Computed values

| Formula | Symmetry | System | experimental value | Method | Result |
|---|---|---|---|---|---|
| LaYAl2O6 | No. 44 | - | - | r2SCAN | mean atomic volume 10.6 A^3/atom |
| Pb3GeSn2 | P3m1 | - | - | optB86b-vdW | calculated energy band gap 0.00 eV |
| NiCoIn | P63/mmc | on the lattice of NiAuIn | - | PBE | density of electronic states g(E) within roughly 0.2 eV on either side of the Fermi level 1.550 states/eV per atom; spin polarisation of the electronic states near the Fermi level -64.43 %; highest spin magnetic moment among all atomic sites 1.444 μB |
| α-beryllium chloride | - | biaxially strained by +2% in the (100) plane | - | r2SCAN+D3(BJ) | direction-averaged hole mass mh (harmonic mean) 2.892 m0; E_strained − E_unstrained 2.496 meV atom⁻¹; mean in-plane stress (negative in compression) 0.898 GPa |
| α-tungsten disilicide | - | biaxially strained by -0.8% in the (001) plane | - | PBE | wavenumber of the lowest-lying optical phonon at the Brillouin zone centre (negative if imaginary) 261.6 cm⁻¹ |
| carbon dioxide | No. 180 | at 12 gigapascals | - | GW (G0W0 from PBE) | calculated energy band gap 9.55 eV |
| tetragonal molybdenum disilicide | - | - | shear modulus = 164.8 GPa (tetragonal, sample density 5.991 g/cm3, about 96% dense), Young's modulus = 440 GPa (at room temperature), Poisson's ratio = 0.165 (tetragonal, about 95% dense, 5.991 g/cc) | PBEsol | density of electronic states g(E) within roughly 0.2 eV on either side of the Fermi level 0.086 states/eV per atom; isotropic shear modulus μ (Hill approximation) 189.9 GPa; E_Hill 442.4 GPa; energy per atom referenced to the P6222 structure -27.48 meV atom⁻¹; ν_VRH 0.165; longitudinal wave speed cL in a polycrystal 8.640 km/s |
| AlInGa4P4As2 | No. 8 | biaxially strained by -1% in the (100) plane | - | HSE06 | calculated energy band gap 2.01 eV |
| V2MoReS8 | - | 2D sheet, ΔL/L0 = +4.5% along the in-plane direction orthogonal to a shortest lattice vector, other dimensions clamped | - | r2SCAN | E_vac − EF 5.93 eV |
| fluorite-type cobalt disilicide | - | biaxially strained by +0.75% in the (001) plane | - | PBEsol | wavenumber of the lowest-lying optical phonon at the Brillouin zone centre (negative if imaginary) 331.6 cm⁻¹ |
| fluorite-type PtIn2 | - | - | - | PET-OMAD-S (machine-learned potential) | wavenumber of the lowest-lying optical phonon at the Brillouin zone centre (negative if imaginary) 134.9 cm⁻¹ |
| AlInN2 | Cm | - | - | PBE | direction-averaged hole mass mh (harmonic mean) 0.369 m0 |